First-principles data

orthorhombic Sc3AlInN5 [Imm2, #44] was studied in HSEsol, where its calculated E_gap equals 2.13 eV. A (100) slab of orthorhombic TaTiSi2 [Cmmm, #65] (d_slab = 3.6 Å) was studied in revPBE, where its calculated E_gap equals 0.00 eV. Within DFT-r2SCAN, a (100) film of AgAl3 (roughly 10 Å in thickness, a {111} face of the cubic parent, outermost aluminum substituted with tin) is found to have a calculated E_gap of 0.00 eV. IrRh2Al3 [P-3m1] was studied in DFT-PBE, where its calculated E_gap equals 0.00 eV. trigonal Cs2Rb2WSeO6 [P3, #143] was studied in DFT-HSE06, where its calculated E_gap equals 3.63 eV. Within GW (G₀W₀@PBE), orthorhombic Sc2TaNbO8 [Immm, #71] is found to have a calculated E_gap of 3.69 eV. A (11-20) slab of rhombohedral ZnSiN2 [R3m, #160] (d_slab = 4.6 Å) was studied in HSE06@PBE, where its calculated E_gap equals 2.36 eV. monoclinic Al2InB3Sb6 [Cm, #8] was studied in DFT-HSE06, where its calculated E_gap equals 0.00 eV. A (100) slab of tetragonal YOF (d_slab = 9.5 Å) was studied in HSE06@PBE, where its calculated E_gap equals 5.10 eV. Experiment gives bulk YOF (R-3m) a band gap of 7.2 eV (powder). Within HSE06@PBE, the (100) surface of β-Ga2O3 [C2/m] (12.1 Å film) is found to have a calculated E_gap of 3.65 eV. Experimentally, bulk Ga2O3 (β, C2/m) has an optical gap of 4.7 eV (single crystal, (100) face, UV transmission). A (001) slab of open-framework Si (Si24) [Cmcm, #63] (6.4 Å slab, dangling bonds saturated with H) was studied in DFT-PBEsol, where its calculated E_gap equals 0.65 eV. In the lab, bulk Si (Si24, Cmcm) shows a band gap of 1.35 eV (quasi-direct). The (11-20) surface of CaPbS2 [R-3m] (8.1 Å film) was studied in DFT-PBE, where its calculated E_gap equals 1.90 eV. Within PBEsol0, Rb2In2Br3F3 [R3m] is found to have a calculated E_gap of 3.82 eV. A (100) slab of monoclinic Li2VO2F [C2/m, #12] (d_slab = 8.8 Å) was studied in DFT-HSE06, where its calculated E_gap equals 0.00 eV. Within DFT (LDA), monoclinic HfZrP2Cl2 [Pm, #6] is found to have a calculated E_gap of 1.64 eV. A (11-20) slab of trigonal LaYO3 [P3m1, #156] (d_slab = 3.8 Å) was studied in DFT-PBEsol, where its calculated E_gap equals 2.92 eV.